First-principles data

compound	symmetry	lab value	functional	V/N [Å³ per atom]
Cu2CoSe3	C2	-	r2SCAN+rVV10	17.5
In3YO6	Pcca	-	r²SCAN	13.6
Pd11Ni3Sb2	C2/m	-	r²SCAN	14.7
FeScTaO5	Cmc21	-	r2SCAN+U	12.9
Tl5Si2	Pmm2	-	r²SCAN	27.2
Zn2GeO3	C2/c	-	r²SCAN	13.6
MgSb2SiTe6	P-3	-	r2SCAN+rVV10	31.3
InHg2LiS4	I-4	-	r2SCAN+rVV10	23.9
AgSr2F7	P-1	-	r²SCAN	14.3
CrIrO6	R-3	-	r²SCAN	10.5
MoLiO3	R3c	-	vdW-DF3-opt2	10.3
Cu3ZrO4	P-1	-	r²SCAN	11.4
SiO2	Ibam	SiO2 (P3221): volume 12.56 Å³/atom (diffraction)	r²SCAN	12.9
Li3CaTeI3	Pm	-	r²SCAN	33.7
diindium trisulfide (In2S3)	P-31m	In2S3 (R-3c): volume 21.83 Å³/atom (diffraction)	r2SCAN+rVV10	25.0
CoAgAs	P4/nmm	-	r2SCAN+rVV10	15.1
AuTi3Sb5	Pnma	-	r2SCAN+rVV10	21.0
SnSr3OS4	Pa-3	-	r²SCAN	24.4
Sn3Ba3N4	P21	-	r²SCAN	26.3
CuOs2O6	P42/mnm	-	r2SCAN+U	10.6
Al2Ru3Fe	P4/mmm	-	r²SCAN	13.1
ZrSeS	P2/m	-	r2SCAN+rVV10	24.4
Mg2Ag2SiO5	P21/m	-	r²SCAN	13.1
Ga4CrV7N4	C2/m	-	r²SCAN	11.7